Ag4I3Cl [Pm-3m]
functional: vdW-DF-cx
remark: doubtful: it includes the strain energy of another functional's geometry
energy relative to the composition-weighted average of AgCl and AgI in their Fm-3m forms: 16.72 meV per atom

GeSc2STe3 [R3m], -0.5% (0001) biaxial strain
functional: rVV10
remark: without LO-TO splitting
highest phonon wavenumber at q = 0 (without LO–TO splitting): 269 cm-1

Mg6SnAl [P4/mmm]
functional: optB88-vdW
enthalpy of formation: -0.1 eV/atom

Co2ZrGe2 [I4/mmm], -1.6% (110) biaxial strain
functional: LDA
near-Fermi-level density of states (DOS, window half-width ≈ 0.2 eV): 0.618 states/eV per atom
E(ε) − E(0): 8.569 meV per atom
⟨σ∥⟩ (tension positive): -6.290 GPa

YPdAu4 [R3m]
functional: r2SCAN-L
remark: doubtful: the average over energy may be far from the value at the Fermi level itself, and can even change the other way
near-Fermi-level density of states (DOS, window half-width ≈ 0.2 eV): 0.501 states/eV per atom

Ca2MgN6C6O6 [R-3]
functional: HISS
calculated Eg: 6.5 eV

MgZr2Rh3 [P4/mmm]
functional: OFR2
remark: doubtful: it includes the strain energy of another functional's geometry
enthalpy of formation: -0.7 eV/atom

LaYNi8Ge2 [Immm]
functional: r2SCAN
mean Y–neighbor distance (18 nearest neighbors): 3.067 Å

BaP [P-6m2]
functional: OFR2
calculated Eg: 0.6 eV

TaNb3 [P4/nmm]
functional: PBEsol
volume: 18 A^3/atom

LiI [P-3m1], -0.5% uniaxial strain along [1-100]
functional: vdW-DF2
volume: 35 A^3/atom
expt.: unstrained LiI (Fm-3m): volume 27.00 Å³/atom (diffraction)

Ga3Al2As4Sb [R3m]
functional: GFN1-xTB (tight binding)
volume: 24 A^3/atom